First-principles data

| formula | space group | system | theory | result | expt. |
|---|---|---|---|---|---|
| Pd (palladium) | - | -2% isotropic strain within the (001) plane | GFN1-xTB (tight binding) | E(ε) − E(0) -0.207 meV/atom; ⟨σ_∥⟩ (tension positive) -0.634 GPa | - |
| beta-Li3N | P63/mmc | +1.5% uniaxial strain along [1-100] | WC | volume 9 Å³/atom | unstrained Li3N (P6/mmm): volume 11.36 Å³/atom (diffraction) |
| ordered In0.5Al0.5P0.75As0.25 | No. 156 | - | PET-OMat-S (machine-learned potential) | volume 24 Å³/atom | - |
| NaCl-type barium monoselenide | - | P = 2 GPa | TPSS | volume 35 Å³/atom | BaSe (Fm-3m) at ambient pressure: volume 35.94 Å³/atom (diffraction) |
| Ni3Sn2Te2 | No. 166 | - | GGA-PBEsol | density of states within about 0.2 eV of the Fermi energy 0.682 states/eV per atom; Voigt–Reuss–Hill shear modulus 35.55 GPa; E_VRH 92.88 GPa; C11 121.3 GPa; C12 60.71 GPa; C13 59.91 GPa | - |
| TaInS2 | P-6m2 | - | r2SCAN+SOC | volume 21 Å³/atom | - |
| anti-NiAs-type niobium(III) nitride | - | - | GGA-PBEsol | volume 10 Å³/atom | volume 10.55 Å³/atom (diffraction) |
| Pt (platinum) | - | - | GGA-PBEsol | bulk modulus K 290 GPa | bulk modulus 277 GPa (298 K) |